{"compound": "stishovite (SiO2)", "space_group": "P42/mnm", "method": "BKS (force field)", "volume per atom [Å³/atom]": 7.6, "measured": "volume 7.79 Å³/atom (diffraction)"}
{"compound": "In6P4SbAs", "space_group": "Cm", "method": "MACE-MPA-0+D3(BJ) (machine-learned potential)", "remark": "without LO-TO splitting", "highest optical phonon frequency at Γ [cm^-1]": 327}
{"compound": "scandium aluminate (ScAlO3)", "space_group": "R3c", "system": "under biaxial strain of +0.8% in the (0001) plane", "method": "optB86b-vdW", "computed band gap E_g [eV]": 4.66}
{"compound": "NiV2", "space_group": "Fm-3m", "method": "DFT-PBE", "volume per atom [Å³/atom]": 14.5}
{"compound": "CuZr", "space_group": "Cmcm", "system": "+3% uniaxial strain along [001], other dimensions held", "method": "MEAM (force field)", "remark": "doubtful: it relaxed to a cell whose proportions differ from the given one's by over 8%", "strain energy [meV per atom]": 7.649, "σ (uniaxial, tension positive) [GPa]": 4.542}
{"compound": "Hf2ZrNb2N5", "space_group": "Immm", "method": "DFT-PBE", "enthalpy of formation [eV/atom]": -1.50}
{"compound": "Ti5Ge3", "space_group": "P63/mcm", "method": "DFT-PBEsol", "calculated density [g/cc]": 6.051, "mean distance to the closest neighbouring atom [angstrom]": 2.569, "length of lattice vector a [angstrom]": 7.500, "c [angstrom]": 5.151, "average first-shell bond length around the Ti site [angstrom]": 2.913, "measured": "a = 7.552, c = 5.234 Å (Mn5Si3 type (D8_8), X-ray diffraction)"}
{"compound": "Pb2SSe", "space_group": "R-3m", "method": "DFT-PBEsol", "length of lattice vector a [angstrom]": 4.241, "c [angstrom]": 20.77, "calculated density [g/cc]": 8.091, "mean distance to the closest neighbouring atom [angstrom]": 2.980, "shortest Se–neighbor distance in the first coordination shell [angstrom]": 3.038, "longest Se bond length in the first coordination shell [angstrom]": 3.038}